Calculated properties

| Compound | Symmetry | System | expt. | Theory | Remark | Result |
|---|---|---|---|---|---|---|
| YZrGe | I4/mmm | - | - | WC | - | density of states within about 0.2 eV of the Fermi level 1.139 states/eV per atom |
| Al₂Ba₃GeSi | No. 44 | - | - | GGA-PBEsol | - | density of states within about 0.4 eV of the Fermi level 0.526 states/eV per atom |
| TaYO₄ | No. 88 | at 20 GPa | - | GGA-PBEsol | - | hole mass (harmonic mean over directions) 1.562 m_e |
| C₂P₂O₆S₂ | No. 15 | at 6 GPa | - | HSE06+D3 | - | theoretical smallest direct gap 2.801 eV; hole mass (harmonic mean over directions) 1.001 m_e |
| O | No. 136 | at 1.5 GPa | O2 (solid, Pm-3n) at ambient pressure: density 1.3587 g/cm³ (54.361 K, solid at triple point) | HSE06+D3 | - | lattice constant c 3.354 Å; density 1.693 g/cm³ |
| NiCuAl | Imma | at 4.5 GPa | - | r2SCAN meta-GGA | - | lattice constant a 4.556 Å; lattice constant b 4.786 Å; lattice constant c 6.579 Å; density 6.908 g/cm³; mean distance to the nearest neighbour 2.439 Å |
| InFe₆Ge | No. 123 | on the lattice of Fe6AlGe | - | r2SCAN+rVV10 | - | density of states within about 0.2 eV of the Fermi level 0.422 states/eV per atom; spin polarisation near the Fermi level 5.11 %; largest spin moment on one atom 2.632 μB |
| SnCu₄Sr | No. 216 | - | - | GGA-PBEsol | without LO-TO splitting | highest zone-center phonon 224 cm⁻¹ |
| TaNb2Si6 | I212121 | I212121 order with 33% unlike pairs | - | r2SCAN meta-GGA | - | density of states within about 0.4 eV of the Fermi level 0.296 states/eV per atom; energy relative to the C222 order 0.070 meV/atom |
| PbSrO₃ | No. 74 | - | PbSrO3 (Pnma): formation enthalpy -949.4 kJ/mol (powder, 298.15 K, isoperibol solution calorimetry in 6M HCl) | BLYP | doubtful: it includes the strain energy of another functional's geometry | formation energy -1.8 eV per atom |
| CrV₄Si₃ | No. 140 | - | - | GGA-PBEsol | - | theoretical band gap 0.0 eV |
| PtRu5Al6 | Cmmm | - | - | MS0 | doubtful: it includes the strain energy of another functional's geometry | formation energy -0.9 eV per atom |
| C₈H₆Br₄ | No. 2 | - | - | HSE06+D3 | - | theoretical band gap 4.1 eV |
| H₄FeO₂Br₂ | No. 12 | - | - | GGA-PBEsol | - | density 3.460 g/cm³; mean distance to the nearest neighbour 1.393 Å; lattice constant a 7.762 Å; lattice constant b 8.613 Å; lattice constant c 3.669 Å; β of the conventional cell 100.0 ° |
| BiCsF₄ | No. 5 | - | - | GGA-PBEsol | - | formation energy -2.6 eV per atom |
| Fe₂AgSbTe₄ | No. 39 | - | - | mBEEF | - | density of states within about 0.4 eV of the Fermi level 0.505 states/eV per atom; spin polarisation near the Fermi level -0.19 %; largest spin moment on one atom 2.961 μB |